DFT results

We ran LDA on NiZr2 [I4/mcm] ((001) biaxial strain, ε = +2.4%) and found that its lattice constant a is 6.521 Å, its lattice constant c is 4.961 Å, its density is 7.594 g/cm³, its mean distance to the nearest neighbour is 2.654 Å, its shortest distance from Zr to its first shell of neighbours is 2.741 Å and its longest distance from Zr to its first shell of neighbours is 3.457 Å. In experiments on unstrained NiZr2 (I4/mcm), the density is 7.234 g/cm³ (single crystal, 293 K). In experiments on unstrained NiZr2 (I4/mcm), a = 6.509, c = 5.259 Å (303 K, powder XRD).
We ran r2SCAN on NbV2N3 [P-3m1] (in the unit cell of Hf2NbN3) and found that its density of states within about 0.2 eV of the Fermi level is 0.935 states/eV per atom.
We ran PBEsol on aluminum (Al) [Im-3m] and found that its volume is 17 Å³ per atom. In the lab, Al (Fm-3m) shows a volume of 16.41 Å³/atom (diffraction).
When magnesium tin nitride (MgSnN2) [R-3m] is calculated with PBEsol, the static dielectric constant is 22.